First-principles data

Compound & Symmetry & System & Functional & Remark & Result & experiment \\
\hline
cubic perovskite CsCdF3 & Pm-3m & - & DFT-LDA & without LO-TO splitting & highest phonon wavenumber at q = 0 (without LO–TO splitting) 413 1/cm & - \\
WMoO4 & P-6m2 & +1% uniaxial strain along [1-100], other dimensions held & PET-MAD-S 1.6+D3(BJ) (machine-learned potential) & - & lowest zone-center optical phonon frequency (negative if imaginary) 24.15 1/cm & - \\
Li2BiNbO6 & R-3 & - & PET-OMat-S (machine-learned potential) & - & elastic constant C44 77.75 GPa; Hill-averaged Poisson ratio 0.257; polycrystalline longitudinal sound velocity 6.052 km/s; speed of sound (shear waves, polycrystal) 3.463 km/s; Debye temperature (elastic) 504.1 K & - \\
BiBr & C2/m & - & r2SCAN+D3(BJ) & - & electron effective mass m* 0.22 m0 & - \\
S2Ti & P-3m1 & +3% biaxial strain parallel to (0001), zero out-of-plane strain & GFN1-xTB (tight binding) & doubtful: it relaxed to a cell whose proportions differ from the given one's by over 8% & density of states N(E) averaged over approximately E_F ± 0.2 eV 0.436 states/eV per atom; mean magnitude of the group velocity on the Fermi surface 0.960 10⁵ m/s; elastic strain energy 13.31 meV atom⁻¹; ⟨σ_∥⟩ (tension positive) 3.662 GPa & - \\
ordered Zn0.25Cd0.75Te & P-43m & uniaxial strain ∥ [110]: -3.6% & GGA-PBE & - & elastic strain energy 5.978 meV atom⁻¹; axial stress under uniaxial loading (tensile positive) -1.579 GPa & - \\
MoNi & P4/mmm & - & GGA-PBE & - & bulk modulus B_0 236 GPa & - \\
BaCrSb2 & I4/mmm & - & SevenNet-l3i5 (machine-learned potential) & doubtful: it relaxed to a cell whose proportions differ from the given one's by over 8% & lowest zone-center optical phonon frequency (negative if imaginary) -86.40 1/cm & - \\
HfMoN2 & P-3m1 & - & GGA-PBE & - & formation energy per atom -0.83 eV atom⁻¹ & - \\
CdIn2Se4 & Aem2 & - & GGA-PBEsol & - & volumetric mass density 5.533 g/cc; mean nearest-neighbour distance 2.591 Å; unit cell dimension a 8.276 Å; b-axis length 8.255 Å; c-axis lattice parameter 11.56 Å & CdIn2Se4 (tetragonal pseudocubic, P-42m): density = 5.54 g/cm³ \\
CdO7V2Zn & C2/m & C2 ordering, 67% unlike pairs & GGA-PBEsol & - & formation energy per atom -2.04 eV atom⁻¹ & - \\
orthorhombic GeSe & - & - & rVV10 & - & cell volume per atom 25.1 Å³/atom & volume = 22.57 Å³/atom (diffraction) \\
ordered ZnS0.5Se0.5 & Amm2 & - & rev-vdW-DF2 & - & formation energy per atom -0.44 eV atom⁻¹ & - \\
In2N5Sc2Y & Imm2 & uniaxial strain ∥ [100]: -1% & GGA-PBE & - & computed lowest direct bandgap 0.939 eV & - \\
MoReS3Se & - & isolated sheet & PBEsol+SOC & - & density of states N(E) averaged over approximately E_F ± 0.2 eV 0.542 states/eV per atom & - \\
1T-PtSe2 & - & (0001) plane strained biaxially by -1% & PBE+D3(BJ) & - & density of states N(E) averaged over approximately E_F ± 0.2 eV 0.246 states/eV per atom; mean magnitude of the group velocity on the Fermi surface 4.700 10⁵ m/s; elastic strain energy 2.489 meV atom⁻¹; ⟨σ_∥⟩ (tension positive) -1.941 GPa & - \\
SSeZr & P3m1 & - & PBE+D3(BJ) & - & formation energy per atom -1.50 eV atom⁻¹ & - \\
AlO8VZn4 & P2/m & - & GGA-PBE & - & computed E_gap 0.58 eV & - \\
HfNbO8Ti2 & Cmmm & in the HfTi2VO8 lattice & GGA-PBE & doubtful & density of states N(E) averaged over approximately E_F ± 0.4 eV 0.349 states/eV per atom & - \\
TiYAl2O6 & P-3m1 & - & GGA-PBEsol & - & density of states N(E) averaged over approximately E_F ± 0.2 eV 0.282 states/eV per atom; spin polarisation near the Fermi level 100 %; largest atomic spin magnetic moment 0.775 μ_B & - \\
Bi3Ca2Mg4Sb & Cm & - & PET-MAD-S 1.6+D3(BJ) (machine-learned potential) & without LO-TO splitting & highest phonon wavenumber at q = 0 (without LO–TO splitting) 275 1/cm & - \\
WMoIrPt & Pmm2 & -1% uniaxial strain along [001] & MACE-MPA-0 (machine-learned potential) & - & cell volume per atom 15.0 Å³/atom & - \\
ordered SnS1.25Se0.75 & Cm & uniaxial strain ∥ [100]: -0.8% & HSE06@PBE & - & computed E_gap 1.20 eV & unstrained SnS1.25Se0.75 (alloy, P-3m1): optical gap = 1.71 eV (300 K, piezoreflectance) \\
AlGa2S6Sc & R3 & - & MACE-MPA-0 (machine-learned potential) & - & elastic constant C44 11.65 GPa; Hill-averaged Poisson ratio 0.373; polycrystalline longitudinal sound velocity 5.130 km/s; speed of sound (shear waves, polycrystal) 2.312 km/s; Debye temperature (elastic) 289.2 K & - \\
InN & - & - & vdW-DF-C09 & - & cell volume per atom 16.0 Å³/atom & volume = 15.39 Å³/atom (diffraction) \\
AgAlHf2O6 & P4/mmm & - & GGA-PBE & - & cell volume per atom 13.3 Å³/atom & - \\
Cl6K2Te & P2_1/c & - & GGA-PBEsol & - & direction-averaged hole mass m_h (harmonic mean) 2.643 m0 & - \\
GaAl2AsSb2 & Imm2 & - & GGA-PBEsol & - & cell volume per atom 26.9 Å³/atom & - \\
Sn2SSe3 & P-3m1 & - & r²SCAN & doubtful: it includes the strain energy of another functional's geometry & formation energy per atom -0.12 eV atom⁻¹ & - \\
ordered ZnS0.25Se0.5Te0.25 & Pmm2 & uniaxial strain ∥ [100]: +2% & vdW-DF-cx & - & cell volume per atom 23.3 Å³/atom & - \\
Nb2CP & P63/mmc & - & GGA-PBEsol & - & cell volume per atom 13.3 Å³/atom & - \\
In3Ni2 & P-3m1 & (0001) plane strained biaxially by +2% & DFT-LDA & - & cell volume per atom 17.3 Å³/atom & unstrained In3Ni2 (P-3m1): volume = 17.65 Å³/atom (diffraction) \\